DFT (PBEsol) gives La3GeS2 in P-3m1 a volume of 26.3 Å^3/atom.
PET-OMAD-S (machine-learned potential) gives ScGe2 in Cmcm (+3.6% uniaxial strain along [001]) a volume of 18.0 Å^3/atom.
PET-OMat-S (machine-learned potential) gives NiAs-type PtSn in P63/mmc a volume of 20.8 Å^3/atom. When it is measured, the volume is 19.81 Å³/atom (diffraction).
r2SCAN+D4+SOC gives MgSiF6 in No. 148 a volume of 11.0 Å^3/atom.
r2SCAN+SOC predicts that ordered W0.5Mo0.5Si2 in No. 123 has a volume of 13.4 Å^3/atom.
DFT (r2SCAN) gives In2AlGaS4 in Cm a volume of 24.0 Å^3/atom.
hybrid DFT (HSE06) predicts that Sc6TeO12 in R-3 has a volume of 11.3 Å^3/atom.
r2SCAN+D3(BJ) predicts that SNF in P-421c (at 4 GPa) has a volume of 12.4 Å^3/atom.
MACE-MPA-0 (machine-learned potential) predicts that stannite Cu2CdSnTe4 (+1.6% strain applied along the [001] axis) has a volume of 31.4 Å^3/atom.
DFT (PBEsol) predicts that ZnFe7N2 in No. 139 has a volume of 10.6 Å^3/atom.
PET-MAD-S 1.6 (machine-learned potential) predicts that ordered Sc0.5Al0.5N in No. 115 has a volume of 12.4 Å^3/atom.
r2SCAN+D3(BJ) gives LaYO2H2 in P-4m2 (2 + 2 superlattice) a volume of 13.6 Å^3/atom.